Simulation summary

r2SCAN+rVV10 predicts that intermetallic Mo2Ru7Co3 in Pm, no. 6 (+6.75% shear strain between [100] and [010]) has a total magnetic moment per atom of 0.28 μB/atom.
DFT (r2SCAN) gives the sodium mercury sulfide NaHgS in C2/m, no. 12 a hole effective mass (harmonic mean over directions) of 0.844 m_e, an isotropic shear modulus μ (Hill approximation) of 7.83 GPa, a Hill-averaged Young's modulus of 20.46 GPa, a νH of 0.307 and a polycrystalline longitudinal elastic wave velocity vl of 2.279 km s⁻¹.
DFT (PBEsol) predicts that inverse spinel magnesium orthotitanate in Imma, no. 74 (+3% biaxial strain in the (010) plane) has a d_max from Mg to its first coordination shell of 2.168 Å and an ε⊥ (normal to the (010) plane) of -1.533 %.
DFT (r2SCAN) gives the silver bromide AgBr3 in R-3m, no. 166 an average volume per atom of 31.3 Å³ per atom.
DFT (r2SCAN) gives the indium gallium magnesium sulfide InGaMgS4 in R3m, no. 160 an enthalpy of formation of -0.96 eV per atom.
DFT-LDA gives β-diplatinum silicide (+2.25% shear strain between [1-100] and [0001]) a density of states N(E) averaged over approximately EF ± 0.2 eV of 0.213 states/eV per atom.
hybrid DFT (HSE06) predicts that PtHfMoS6 in P3m1 has a calculated band gap of 0.00 eV.
rev-vdW-DF2 gives CuGeOS in P4/nmm, no. 129 an average volume per atom of 17.9 Å³ per atom.
CAM-B3LYP gives Cs2CuBrCl6 in I4/mmm a calculated band gap of 4.17 eV.
MS2 predicts that D019 WIr3 has a density of states N(E) averaged over approximately EF ± 0.2 eV of 0.527 states/eV per atom.
DFT (PBEsol) gives Ca2Zn2S3Se in P3m1, no. 156 an average ε∞ of 5.272 and an orientationally averaged refractive index in the long-wavelength limit of 2.296.
MACE-MPA-0 (machine-learned potential) predicts that intermetallic IrCo2NiAl4 in R-3m, no. 166 has an average volume per atom of 12.3 Å³ per atom.
HSE06+BSE predicts that Gd2CN2O2 in P-3m1 (-1.6% biaxial strain in the (0001) plane) (remark: doubtful) has an EB of the lowest-lying direct exciton of 0.687 eV and a refractive index at λ = 589 nm from the Bethe–Salpeter equation of 2.056.
PET-OMat-S (machine-learned potential) gives Sn4S2SeTe in R3m a B0 of 32 GPa.
DFT (PBEsol) gives LiAg2Cl3 in Fmmm (remark: doubtful: it relaxed to a cell whose proportions differ from the given one's by over 8%) an average volume per atom of 19.4 Å³ per atom.
DFT (PBEsol) predicts that orthorhombic AgCNS (-2% uniaxial strain along [001]) has an average volume per atom of 19.4 Å³ per atom. In the lab, unstrained AgCNS (Pnnm) shows a volume of 20.16 Å³/atom (diffraction).